Calculated properties

1. trigonal HgCdSSe (space group #156), pressurized to 4 GPa: Stillinger-Weber (force field) volume 24.8 Å³ per atom
2. monoclinic PtPdGeSi (space group #6), under biaxial strain of +0.5% in the (001) plane: SevenNet-0 (machine-learned potential) volume 16.1 Å³ per atom
3. tetragonal NbYO₄ (space group #115): PBE volume 11.8 Å³ per atom [experiment: NbYO4 (C2/c): volume = 12.22 Å³/atom (diffraction)]
4. TaNbP2 (space group Pmm2): PBE volume 16.0 Å³ per atom
5. orthorhombic SnZnCdO₄ (space group #26), pressurized to 4 GPa: PBE volume 12.1 Å³ per atom
6. zinc-blende CdTe (space group F-43m): WC volume 33.9 Å³ per atom [experiment: volume = 34.01 Å³/atom (diffraction)]
7. ZrGeO4 (space group I-4m2), at 8 GPa: PET-OMat-S (machine-learned potential) volume 12.3 Å³ per atom [experiment: ZrGeO4 (I41/a) at ambient pressure: volume = 10.41 Å³/atom (diffraction)]
8. A15 Nb₃Si (space group #223), pressurized to 6 GPa: PET-OMAD-S (machine-learned potential) volume 15.7 Å³ per atom [experiment: Nb3Si (Pm-3m) at ambient pressure: volume = 18.79 Å³/atom (diffraction)]
9. InAu7O4 (space group C2/m), +3% biaxial strain in the (100) plane: PBE volume 19.6 Å³ per atom
10. zinc-blende GaP (space group F-43m): SevenNet-l3i5 (machine-learned potential) volume 20.9 Å³ per atom [experiment: volume = 20.24 Å³/atom (diffraction)]
11. WAsO4 (space group I41/a): PET-OMAD-S (machine-learned potential) volume 11.2 Å³ per atom
12. orthorhombic MgCaF₄ (space group #65), +1.2% [100] uniaxial strain: MACE-MPA-0 (machine-learned potential) volume 14.0 Å³ per atom
13. orthorhombic TiHfPb₂O₆ (space group #25), +0.75% [010] uniaxial strain: PBE volume 13.9 Å³ per atom
14. hexagonal Co₆HfGe₆ (space group #191), under biaxial strain of -1.2% in the (0001) plane: PBEsol volume 12.5 Å³ per atom
15. hexagonal Co₆TiGe₆ (space group #191): PBEsol volume 12.5 Å³ per atom
16. rhombohedral ZnHgSeTe (space group #160), under biaxial strain of -1.2% in the (0001) plane: PBE volume 29.5 Å³ per atom
17. VO₂(B), -3% [100] uniaxial strain: MACE-MPA-0 (machine-learned potential) volume 11.9 Å³ per atom [experiment: unstrained VO2 (C2/m): volume = 11.42 Å³/atom (diffraction)]
18. tetragonal AsNbO₄ (space group #115): MACE-MPA-0 (machine-learned potential) volume 11.5 Å³ per atom
19. trigonal ZrTiS₄ (space group #156), -1.5% [112̄0] uniaxial strain: PET-MAD-S 1.6+D3(BJ) (machine-learned potential) volume 21.0 Å³ per atom
20. rhombohedral Zr₃HfO₈ (space group #166): PBEsol volume 10.8 Å³ per atom
21. monoclinic ZnBe₃O₃Se (space group #6): PBEsol volume 10.9 Å³ per atom
22. trigonal Mo₄S₅SeTe₂ (space group #156), pressurized to 2 GPa: PBE+D3(BJ) volume 18.4 Å³ per atom
23. orthorhombic Al₇Cu₄CoIr₄ (space group #35), under biaxial strain of -1.5% in the (100) plane: LDA volume 12.6 Å³ per atom
24. cubic InKRb₂F₆: r2SCAN volume 19.0 Å³ per atom [experiment: volume = 18.78 Å³/atom (298 K, diffraction)]
25. WRu3 (space group Pm-3m): r²SCAN+rVV10 volume 14.1 Å³ per atom
26. tetragonal Al₂Ni₉Nb (space group #123): PBEsol volume 11.2 Å³ per atom
27. hcp Re: MACE-MPA-0 (machine-learned potential) volume 15.2 Å³ per atom [experiment: volume = 14.71 Å³/atom (diffraction)]
28. L10 PdFe, pressurized to 5 GPa: PBE volume 13.5 Å³ per atom
29. NbW3S8 (space group Cm): r²SCAN+D3(BJ) volume 18.1 Å³ per atom
30. hexagonal MoW₆N₇ (space group #187), under biaxial strain of +2% in the (112̄0) plane: CHGNet 0.3.0 (machine-learned potential) volume 10.5 Å³ per atom
31. tetragonal Ga₂InSb₃ (space group #119), under biaxial strain of +1.2% in the (100) plane: r2SCAN volume 31.5 Å³ per atom
32. cubic TiInO₃ (space group #221): r2SCAN volume 11.7 Å³ per atom